Simulation summary

Q: What does DFT-PBE give for MgSe2Zn (space group P3m1, trigonal) (remark: without LO-TO splitting)?
A: The highest Γ-point phonon frequency is 282 cm⁻¹.

Task: estimate the DFT-r2SCAN result for CdCu2O4Sn (space group C2/m, monoclinic) (ε_biax = -0.75% in the (001) plane).
Answer: maximum distance from Sn to its first-shell neighbors 2.113 Å and (001) out-of-plane strain 0.818 %

Q: What does DFT-PBE give for C2TiZr (space group P4/mmm, tetragonal)?
A: The mean atomic volume is 11.7 A^3/atom.

Task: estimate the SevenNet-0 (machine-learned potential) result for CoSO4 (space group Cmcm) (-1.2% biaxial strain in the (100) plane).
Answer: mean atomic volume 11.3 A^3/atom
In experiments on unstrained CoSO4 (Pnma), the volume is 11.45 Å³/atom (diffraction).

Q: What does DFT-PBEsol give for Mg2SSe (space group P3m1, trigonal)?
A: The mean atomic volume is 24.3 A^3/atom.

Q: What does PW91 give for YGaAl2N4 (space group P-42m)?
A: The me* is 0.24 m₀.

Task: estimate the DFT-PBE result for CNTaTi (space group P4/mmm, tetragonal) ([001], [100] shear strain component = +3.6%).
Answer: density of states within about 0.2 eV of the Fermi energy 0.352 states/eV per atom, average electron speed at the Fermi level 7.811 10⁵ m/s, strain-induced change in total energy 6.702 meV atom⁻¹ and τ_shear 5.754 GPa

Q: What does DFT-PBEsol give for MgO (magnesium oxide) (space group R-3m, rhombohedral) (ε_biax = +1% in the (0001) plane)?
A: The strain-induced change in total energy is 2.098 meV atom⁻¹ and the mean in-plane stress (negative in compression) is 3.853 GPa.

Task: estimate the MACE-MPA-0 (machine-learned potential) result for CdSSeZn (space group P3m1, trigonal) (ε_biax = +1.5% in the (11-20) plane).
Answer: mean atomic volume 25.4 A^3/atom

Task: estimate the HSE06@PBE result for BaMg2P2 (space group P-3m1, trigonal) (+2.25% (0001) biaxial strain, out-of-plane dimension fixed).
Answer: calculated E_gap 1.83 eV

Task: estimate the DFT-r2SCAN result for CeRu2Si2 (space group I4/mmm, tetragonal) (remark: doubtful).
Answer: density of states within about 0.2 eV of the Fermi energy 1.074 states/eV per atom

Task: estimate the optB88-vdW result for CoAg (space group P-6m2).
Answer: density of states within about 0.2 eV of the Fermi energy 1.054 states/eV per atom, average electron speed at the Fermi level 3.175 10⁵ m/s, spin polarization near EF -71.80 % and maximum site-projected spin moment 1.713 μ_B